{"formula": "AuPtRh2Mg4", "sg": "R-3m", "case": "-0.5% isotropic strain within the (0001) plane", "xc": "r²SCAN", "unit cell dimension a [Å]": 4.399, "cell parameter along the c axis [Å]": 21.72, "crystal density [g/cm^3]": 9.515, "mean NN distance [Å]": 2.679, "shortest Rh–neighbor distance in the first coordination shell [Å]": 2.675, "distance from rhodium to the furthest atom in its first coordination sphere [Å]": 2.742}
{"formula": "Al4Co5Ta", "sg": "P4/mmm", "xc": "r²SCAN", "unit cell dimension a [Å]": 2.795, "cell parameter along the c axis [Å]": 15.04, "crystal density [g/cm^3]": 8.250, "mean NN distance [Å]": 2.454, "shortest Al–neighbor distance in the first coordination shell [Å]": 2.426, "distance from aluminum to the furthest atom in its first coordination sphere [Å]": 2.461}
{"formula": "Tl2PtF6", "sg": "P-3m1", "case": "uniaxial [1-100] strain of +3%", "xc": "r²SCAN", "unit cell dimension a [Å]": 6.075, "cell parameter along the c axis [Å]": 4.685, "crystal density [g/cm^3]": 8.129, "mean NN distance [Å]": 2.164, "shortest Tl–neighbor distance in the first coordination shell [Å]": 2.876, "distance from thallium to the furthest atom in its first coordination sphere [Å]": 3.079}
{"formula": "BaAg2CuF8", "sg": "I-4", "case": "at 5 GPa", "xc": "r²SCAN", "unit cell dimension a [Å]": 5.876, "cell parameter along the c axis [Å]": 9.029, "crystal density [g/cm^3]": 6.058, "mean NN distance [Å]": 2.020, "shortest F–neighbor distance in the first coordination shell [Å]": 1.901, "distance from fluorine to the furthest atom in its first coordination sphere [Å]": 1.936}
{"formula": "C4OS5", "sg": "Pc", "case": "at 2 GPa", "measured": "C4OS5 (Pc): a = 3.964, b = 11.021 Å (single crystal, 294 K, single-crystal X-ray diffraction, on the paper's own axes)", "xc": "HSE06+D3", "unit cell dimension a [Å]": 3.808, "cell length b [Å]": 10.43, "cell parameter along the c axis [Å]": 8.595, "crystal density [g/cm^3]": 2.244, "mean NN distance [Å]": 1.525, "shortest C–neighbor distance in the first coordination shell [Å]": 1.209}
{"formula": "Fr2CuCl5", "sg": "P4/mmm", "xc": "r²SCAN", "unit cell dimension a [Å]": 7.300, "cell parameter along the c axis [Å]": 5.148, "crystal density [g/cm^3]": 4.157, "mean NN distance [Å]": 2.664, "shortest Cl–neighbor distance in the first coordination shell [Å]": 2.287, "distance from chlorine to the furthest atom in its first coordination sphere [Å]": 2.574}
{"formula": "In2Se", "sg": "Pnnm", "measured": "In2Se (phase not stated): density = 6.17 g/cm³", "xc": "GGA-PBEsol", "unit cell dimension a [Å]": 11.27, "cell length b [Å]": 15.22, "cell parameter along the c axis [Å]": 3.830, "crystal density [g/cm^3]": 6.239, "mean NN distance [Å]": 2.808, "minimum distance from In to any other atom [Å]": 2.771}
{"formula": "BiGaCl6", "sg": "R-3", "xc": "HSE", "unit cell dimension a [Å]": 6.375, "cell parameter along the c axis [Å]": 17.40, "crystal density [g/cm^3]": 3.998, "mean NN distance [Å]": 2.424}
{"formula": "Al2Cu5ZnCa4", "sg": "Amm2", "xc": "r²SCAN", "unit cell dimension a [Å]": 8.521, "cell length b [Å]": 5.474, "cell parameter along the c axis [Å]": 9.428, "crystal density [g/cm^3]": 4.512, "mean NN distance [Å]": 2.774}
{"formula": "W2Pd2AgAu", "sg": "Imma", "xc": "r²SCAN", "unit cell dimension a [Å]": 3.923, "cell length b [Å]": 3.924, "cell parameter along the c axis [Å]": 24.91, "crystal density [g/cm^3]": 15.34, "mean NN distance [Å]": 2.742, "shortest Au–neighbor distance in the first coordination shell [Å]": 2.774}
{"formula": "Pt2LaSrP2", "sg": "P-3m1", "case": "-1% isotropic strain within the (0001) plane", "xc": "r²SCAN", "unit cell dimension a [Å]": 4.129, "cell parameter along the c axis [Å]": 8.675, "crystal density [g/cm^3]": 8.798, "mean NN distance [Å]": 2.661, "shortest Sr–neighbor distance in the first coordination shell [Å]": 3.260, "distance from strontium to the furthest atom in its first coordination sphere [Å]": 3.280}
{"formula": "BaTa2Se2S4", "sg": "Cm", "case": "at 0.5 GPa", "xc": "HSE", "unit cell dimension a [Å]": 11.82, "cell length b [Å]": 4.709, "cell parameter along the c axis [Å]": 9.499, "crystal density [g/cm^3]": 5.255, "mean NN distance [Å]": 2.421, "shortest Ta–neighbor distance in the first coordination shell [Å]": 2.246}
{"formula": "HgI", "sg": "I4/mmm", "case": "at 1 GPa", "measured": "HgI (D3_1 type, I4/mmm) at ambient pressure: a = 4.933, c = 11.633 Å; HgI (tetragonal, I4/mmm) at ambient pressure: density = 7.78 g/cm³", "xc": "HSE06+D3", "unit cell dimension a [Å]": 4.862, "cell parameter along the c axis [Å]": 11.68, "crystal density [g/cm^3]": 7.880, "mean NN distance [Å]": 2.685, "shortest Hg–neighbor distance in the first coordination shell [Å]": 2.621, "distance from mercury to the furthest atom in its first coordination sphere [Å]": 2.750}
{"formula": "VTl2SCl5", "sg": "I4mm", "case": "+2% isotropic strain within the (001) plane", "xc": "HSE", "unit cell dimension a [Å]": 7.025, "cell parameter along the c axis [Å]": 9.886, "crystal density [g/cm^3]": 4.554, "mean NN distance [Å]": 2.534, "shortest Cl–neighbor distance in the first coordination shell [Å]": 2.306, "distance from chlorine to the furthest atom in its first coordination sphere [Å]": 2.518}
{"formula": "VCsAs2S7", "sg": "C2", "xc": "GGA-PBEsol", "unit cell dimension a [Å]": 8.975, "cell length b [Å]": 9.730, "cell parameter along the c axis [Å]": 6.769, "crystal density [g/cm^3]": 3.179, "mean NN distance [Å]": 2.333, "angle between the a and c axes of the conventional cell [degrees]": 99.52}
{"formula": "VMgF6", "sg": "C2/m", "case": "-1% isotropic strain within the (100) plane", "xc": "r²SCAN", "unit cell dimension a [Å]": 17.16, "cell length b [Å]": 5.392, "cell parameter along the c axis [Å]": 7.423, "crystal density [g/cm^3]": 3.040, "mean NN distance [Å]": 1.822, "shortest F–neighbor distance in the first coordination shell [Å]": 1.758}
{"formula": "Au2Ca2AsSb", "sg": "P3m1", "case": "+1% isotropic strain within the (0001) plane", "xc": "r²SCAN", "unit cell dimension a [Å]": 4.581, "cell parameter along the c axis [Å]": 8.013, "crystal density [g/cm^3]": 7.648, "mean NN distance [Å]": 2.843, "shortest Sb–neighbor distance in the first coordination shell [Å]": 2.664, "distance from antimony to the furthest atom in its first coordination sphere [Å]": 2.664}
{"formula": "D019 GaFe3", "sg": "P63/mmc", "case": "-3% isotropic strain within the (0001) plane", "xc": "GGA-PBEsol", "unit cell dimension a [Å]": 4.941, "cell parameter along the c axis [Å]": 4.179, "crystal density [g/cm^3]": 8.919, "mean NN distance [Å]": 2.412, "shortest Ga–neighbor distance in the first coordination shell [Å]": 2.471, "distance from gallium to the furthest atom in its first coordination sphere [Å]": 2.555}
{"formula": "FeIr2Al4", "sg": "I4/mmm", "xc": "r²SCAN", "unit cell dimension a [Å]": 5.842, "cell parameter along the c axis [Å]": 5.866, "crystal density [g/cm^3]": 9.093, "mean NN distance [Å]": 2.533}
{"formula": "Ni10Mn", "sg": "C2/m", "case": "uniaxial [010] strain of +1.2%", "xc": "GGA-PBEsol", "unit cell dimension a [Å]": 12.50, "cell length b [Å]": 3.521, "cell parameter along the c axis [Å]": 5.477, "crystal density [g/cm^3]": 9.166, "mean NN distance [Å]": 2.436, "shortest Mn–neighbor distance in the first coordination shell [Å]": 2.451}
{"formula": "Zn2CuMgO4", "sg": "I-42m", "xc": "r²SCAN", "unit cell dimension a [Å]": 4.485, "cell parameter along the c axis [Å]": 9.362, "crystal density [g/cm^3]": 4.984, "mean NN distance [Å]": 1.969, "shortest Cu–neighbor distance in the first coordination shell [Å]": 1.980, "distance from copper to the furthest atom in its first coordination sphere [Å]": 1.980}
{"formula": "SnSrTeO6", "sg": "P312", "xc": "r²SCAN", "unit cell dimension a [Å]": 5.323, "cell parameter along the c axis [Å]": 5.366, "crystal density [g/cm^3]": 5.422, "mean NN distance [Å]": 2.019}
{"formula": "CBrN", "sg": "Pmmn", "measured": "density = 2.005 g/cm³", "xc": "HSE06+D3", "unit cell dimension a [Å]": 4.143, "cell length b [Å]": 6.042, "cell parameter along the c axis [Å]": 5.740, "crystal density [g/cm^3]": 2.448, "mean NN distance [Å]": 1.363}
{"formula": "L10 PtCo", "measured": "a = 2.691, c = 3.684 Å (diffraction); PtCo (phase not stated): density = 15.74 g/cm³ (annealed, partially ordered)", "xc": "r²SCAN", "unit cell dimension a [Å]": 2.675, "cell parameter along the c axis [Å]": 3.729, "crystal density [g/cm^3]": 15.80, "mean NN distance [Å]": 2.656, "shortest Co–neighbor distance in the first coordination shell [Å]": 2.656, "distance from cobalt to the furthest atom in its first coordination sphere [Å]": 2.675}